Task: estimate the DFT-r2SCAN result for triclinic BaZnSbTe4 (#2).
Answer: volume per atom 36.4 Å3/atom

Q: What does DFT-r2SCAN give for Cu2IrWRe2S8 (I-42m)?
A: The volume per atom is 16.8 Å3/atom.

Experiment gives CuSiO3 (R-3) a volume of 15.50 Å³/atom (diffraction).
Q: What does r²SCAN+U give for orthorhombic CuSiO3 (#62)?
A: The volume per atom is 11.7 Å3/atom.

Task: estimate the DFT-r2SCAN result for monoclinic Sc2IrO5 (#10).
Answer: volume per atom 11.4 Å3/atom

Task: estimate the DFT-r2SCAN result for Mn2Rh3O8H (R-3m).
Answer: volume per atom 10.0 Å3/atom

Q: What does DFT-r2SCAN give for orthorhombic LiLaV2O6 (#65)?
A: The volume per atom is 11.1 Å3/atom.

Task: estimate the DFT-r2SCAN result for monoclinic Zn7Be7Se10S4 (#9).
Answer: volume per atom 18.9 Å3/atom

Q: What does r²SCAN+U give for CaMnFe4O8 (R3m)?
A: The volume per atom is 11.7 Å3/atom.

Q: What does HSEsol give for cubic Cs2CuInCl6 (#225)?
A: The volume per atom is 25.9 Å3/atom.

Q: What does DFT-r2SCAN give for tetragonal VAu2N (#139)?
A: The volume per atom is 15.1 Å3/atom.

Task: estimate the DFT-r2SCAN result for Ca2Ag2SiO5 (Ama2).
Answer: volume per atom 15.3 Å3/atom

Task: estimate the r²SCAN+rVV10 result for YAu2InSe5 (P-1).
Answer: volume per atom 27.6 Å3/atom

Task: estimate the r²SCAN+rVV10 result for tetragonal Zr2PON (#129).
Answer: volume per atom 14.8 Å3/atom

Task: estimate the DFT-r2SCAN result for trigonal LiMgSc5V2N8 (#156).
Answer: volume per atom 10.7 Å3/atom

Task: estimate the DFT-r2SCAN result for orthorhombic ScTa3N6 (#31).
Answer: volume per atom 11.2 Å3/atom

Experimentally, MgAl2S4 (Pnma) has a volume of 19.10 Å³/atom (diffraction).
Q: What does r²SCANh give for orthorhombic MgAl2S4 (#33)?
A: The volume per atom is 21.9 Å3/atom.

Task: estimate the r²SCAN+rVV10 result for tetragonal Ta2Ni5Ir2Se (#129) (without spin polarization).
Answer: volume per atom 14.0 Å3/atom

Q: What does DFT-r2SCAN give for monoclinic BaSrGa2Se5 (#15)?
A: The volume per atom is 32.0 Å3/atom.

Task: estimate the DFT-r2SCAN result for cubic La20Mn8AgC12Sb7 (#225).
Answer: volume per atom 23.2 Å3/atom

Q: What does r²SCAN+rVV10 give for tetragonal Mg4SnO5 (#87)?
A: The volume per atom is 13.1 Å3/atom.

Task: estimate the r²SCAN+rVV10 result for trigonal Cr2SnTe5 (#143).
Answer: volume per atom 28.1 Å3/atom

Task: estimate the DFT-r2SCAN result for rhombohedral CuIn2Ge2N5 (#166).
Answer: volume per atom 12.5 Å3/atom

Task: estimate the DFT-r2SCAN result for hexagonal YRh3B2 (#191).
Answer: volume per atom 13.1 Å3/atom

Q: What does DFT-r2SCAN give for Mn22CuB6 (Fm-3m)?
A: The volume per atom is 11.0 Å3/atom.

Q: What does DFT-r2SCAN give for hexagonal ZrFeP (#189)?
A: The volume per atom is 14.5 Å3/atom.

Task: estimate the r²SCAN+rVV10 result for trigonal In2Sn2S5 (#164).
Answer: volume per atom 24.6 Å3/atom

Q: What does vdW-DF3-opt2 give for hexagonal TiNbSe2 (#194)?
A: The volume per atom is 17.2 Å3/atom.

Q: What does DFT-r2SCAN give for orthorhombic Y2CrMnC4 (#25)?
A: The volume per atom is 12.8 Å3/atom.

Task: estimate the DFT-r2SCAN result for GdIn3O6 (R3).
Answer: volume per atom 13.3 Å3/atom

Q: What does DFT-r2SCAN give for rhombohedral Ge2V3S6 (#148)?
A: The volume per atom is 18.7 Å3/atom.

Task: estimate the DFT-r2SCAN result for rhombohedral BaSrLaMnSiHF4 (#160).
Answer: volume per atom 18.6 Å3/atom

Task: estimate the r²SCAN+U result for monoclinic BaFe2TiO6 (#8).
Answer: volume per atom 12.0 Å3/atom